Task: estimate the r²SCAN+U, without spin-orbit coupling, over all directions result for Mn4Ta2O9 (P-3c1).
Answer: CBM effective mass 1.23 m_e

Q: What does DFT (r2SCAN) give for the U-Pt compound UPt8 (No. 139)?
A: The elastic shear modulus is 50 GPa and the Young's modulus of elasticity is 141 GPa.

Task: estimate the r²SCAN+rVV10 result for the (1 0 0) face of YRhO3 (yttrium rhodium oxide) (No. 62) (remark: about 1.1 eV less on a face of like energy).
Answer: electron affinity χ from a semilocal functional 3.71 eV and semilocal ionisation potential IP = E_vac − EV 4.91 eV

Q: What does RPA, on RPBE's structures give for the (131) surface of Ti3ON (C2/m) (sites: 1)?
A: The hydrogen adsorption energy in the random phase approximation is -0.65 eV.

Q: What does r²SCAN+rVV10 give for Sr2V3O9 (strontium vanadium oxide) (No. 9)?
A: The total magnetic moment per atom is 0.0 Bohr magnetons per atom.

Q: What does DFT (r2SCAN) give for Cu3InO6 (copper indium oxide) (No. 65)?
A: The ΔEf is -0.9 eV atom⁻¹.

Q: What does r²SCAN+rVV10 give for terbium monobromide (No. 166)?
A: The elongation of the equilibrium crystal habit is 1, the degree of flatness of the equilibrium particle shape is 4.63, the fraction of the Wulff shape covered by the predominant {hkl} family is 70 %, the weighted surface energy of the Wulff shape is 0.27 J m⁻², the E_f of a 5 nm nanoparticle is -1.367 eV atom⁻¹ and the ECS sphericity is 0.65.

Q: What does r²SCAN+rVV10 give for the (30-31) face of Cs6MgO4 (cesium magnesium oxide) (No. 186) (remark: perhaps lowered by a distortion)?
A: The γ_surf is 0.3 J m⁻².

Experiment gives Mg2TiO4 (alloy, Fd-3m) a formation enthalpy of -2163 kJ/mol (298 K, quoted from thermochemical tables).
Q: What does DFT (r2SCAN) give for tetragonal dimagnesium titanate?
A: The ΔEf is -3.2 eV atom⁻¹.

Task: estimate the hybrid DFT (HSE06) result for Sc3Te2Se (No. 12).
Answer: calculated band gap 0.0 eV

Q: What does DFT (r2SCAN) give for F_{i} in Mn5Si3-type pentatitanium trisilicide?
A: The binding energy of an extra fluorine atom to the host lattice is 4.26 eV, the volume occupied by a single inserted F atom is 1.6 Å^3 and the M_tot(host cell + one F atom) − M_tot(host cell) is 0.00 μ_B.

As measured, BaO (NaCl type, Fm-3m) has a smallest direct gap of 3.98 eV (single crystal, 2 K, direct gap at X point).
Task: estimate the DFT (r2SCAN) result for rock-salt BaO (Fm-3m) (no spin).
Answer: calculated direct band gap 2.38 eV